Computed values

Experiment gives Al2Se3 (phase not stated) a formation enthalpy of -129 kcal/mol (298 K). r²SCAN predicts that Al2Se3 (space group Imm2) has a formation energy of -1.00 eV per atom.
LDA predicts that Au6CuPdIn2 (space group P3m1) (superlattice with 1/1 periodicity) has a density of states within about 0.4 eV of the Fermi level of 0.365 states/eV per atom.
PBEsol gives Pd2AgZn (space group P4/mmm) a density of states within about 0.4 eV of the Fermi level of 0.255 states/eV per atom.
PBEsol predicts that Ba3Ca3S5 (space group Cm) (superlattice with 1/1 periodicity) has a formation energy of -1.90 eV per atom.
PET-OMat-S (machine-learned potential) predicts that HfTiWAl2Ga (space group Cm) (superlattice with 1/1 periodicity) has an elastic Debye temperature of 390.3 K.
PBEsol predicts that CsRb3Pt2Sb4 (space group Amm2) has a formation energy of -0.45 eV per atom.
AM05 predicts that K6OSeS (space group P3m1) (superlattice with 1/1 periodicity) has a formation energy of -0.99 eV per atom.
PBEsol predicts that InBiTe2 (space group R-3m) has a shear modulus (Hill average) of 22.82 GPa, a Young's modulus (Hill average) of 56.96 GPa, an elastic constant C11 of 70.25 GPa, an elastic constant C12 of 17.66 GPa, an elastic constant C13 of 29.09 GPa and an elastic constant C33 of 48.42 GPa.
PBEsol gives CeS2 (space group Fm-3m) an onset of strong absorption (10 per μm) of 1.093 eV, a reflectance at 589 nm of 35.73 %, a refractive index at 589 nm of 2.969, an extinction coefficient at 589 nm of 1.651, a refractive index at 193 nm of 2.765 and an extinction coefficient at 193 nm of 2.041.
Experiment gives AgInS2 (I-42d) a band gap of 1.87 eV (chalcopyrite, 300 K). PBE0 gives chalcopyrite AgInS2 (space group I-42d) a calculated band gap of 2.16 eV.
As measured, CoFe (Pm-3m) has a volume of 11.66 Å³/atom (diffraction). PBEsol predicts that B2 CoFe (space group Pm-3m) has a volume of 11.0 Å³ per atom.
r²SCAN gives B4SbAsP2 (space group Pm) (2 + 2 superlattice) a calculated band gap of 0.46 eV.